DFT results

1. trigonal Pb6S5Se [P-3m1]: GGA-PBE calculated direct gap E_g,dir 0.477 eV
2. Hf3Zr3N4O6 [Cm], +1% uniaxial strain along [010]: GGA-PBE average volume per atom 14.3 A^3/atom
3. cubic SnRbCsI6 [F-43m]: GGA-PBE v_L (polycrystal) 1.688 km/s, transverse wave speed c_T in a polycrystalline solid 0.902 km/s, θ_D^el 82.83 K
4. Li3Cd [Fm-3m], +1.5% uniaxial strain along [111], other dimensions held: GGA-PBEsol (remark: doubtful: the k-mesh, or the interpolation on it, may be too coarse) mean density of states in a window of roughly ±0.2 eV centred on E_F 0.449 states/eV per atom, average band velocity magnitude at E_F 7.758 10⁵ m/s
5. schafarzikite-type MnSb2O4: r2SCAN meta-GGA maximum spin magnetic moment on a single atom 4.520 μ_B; vs lab value: ordered moment 4.32 μB (for Mn, 5 K, neutron powder diffraction)
6. tetragonal MnCo2Fe3 [P4/mmm], biaxially strained by -3% in the (001) plane, cell otherwise fixed: MEAM (force field) energy difference ΔE with respect to the unstrained lattice 28.95 meV/atom, mean biaxial stress (tension positive) -14.12 GPa
7. rhombohedral Hf3Ge3N8 [R3]: PET-OMat-S (machine-learned potential) average volume per atom 13.0 A^3/atom
8. SbNbC2, ultrathin sheet, ε_yy = +2.4%, other strain components zero, y in-plane and ⊥ shortest lattice vector: PBE+SOC (remark: doubtful) electron affinity (EA) 4.97 eV
9. Hg2SSe [Cm]: r2SCAN meta-GGA average volume per atom 27.9 A^3/atom
10. monoclinic GeSSe [C2], ordered variant in C2: GGA-PBE m_h* (harmonic average over directions) 0.545 m_0
11. cubic GaReBe4 [F-43m], +3% axial strain in the [111] direction: GGA-PBEsol mean density of states in a window of roughly ±0.2 eV centred on E_F 0.503 states/eV per atom, uniaxial stress σ (positive in tension) 2.950 GPa
12. rhombohedral Al2Cs2SO3 [R-3m], under biaxial strain of +1.5% in the (0001) plane: MACE-MPA-0 (machine-learned potential) average volume per atom 21.4 A^3/atom
13. tetragonal TiNbSr2O6 [P4/mmm]: PET-MAD-S 1.6 (machine-learned potential) average volume per atom 12.6 A^3/atom
14. fluorite-type nickel disilicide, at 16 GPa: rSCAN min. optical phonon freq. at Γ (imag. as negative) 366.4 cm-1
15. rhombohedral Pb2TlCsF6 [R3]: mBJ calculated direct gap E_g,dir 5.214 eV
16. indite (iron indium sulfide), AFM, alternating (001) planes: GGA-PBEsol mass per unit volume 4.760 g/cm³, mean distance to the closest neighbouring atom 2.376 Å; vs lab value: FeIn2S4 (indite, Fd-3m): density 4.59 g/cm³ (given as specific gravity)